Simulation summary

Calculations on rock-salt SnAs (space group Fm-3m) (+2% uniaxial strain along [001], other dimensions held) with DFT-PBEsol yield a ρ(300 K) of 9 μΩ-cm. Experimentally, unstrained SnAs (Fm-3m) has a resistivity of 50 μΩ cm (298 K). Calculations on hcp Hf (shear strain of +3% between the [0001] and [11-20] directions) with DFT-PBEsol yield a ρ(300 K) of 32 μΩ-cm. When unstrained Hf (P63/mmc) is measured, the resistivity is 33.7 μΩ cm (298 K). Calculations on 3R-CaSi<sub>2</sub> (P = 1 GPa) with DFT-PBEsol yield a ρ(300 K) of 34 μΩ-cm. Experiment gives CaSi2 (3-layer polytype, R-3m) at ambient pressure a resistivity of 33.2 μΩ cm (polycrystal, 273 K). With DFT-r2SCAN, we obtain for fcc Al (+1% [001] uniaxial strain) a ρ(300 K) of 2 μΩ-cm. In experiments on unstrained Al (fcc, Fm-3m), the resistivity is 2.7 μΩ cm (298 K).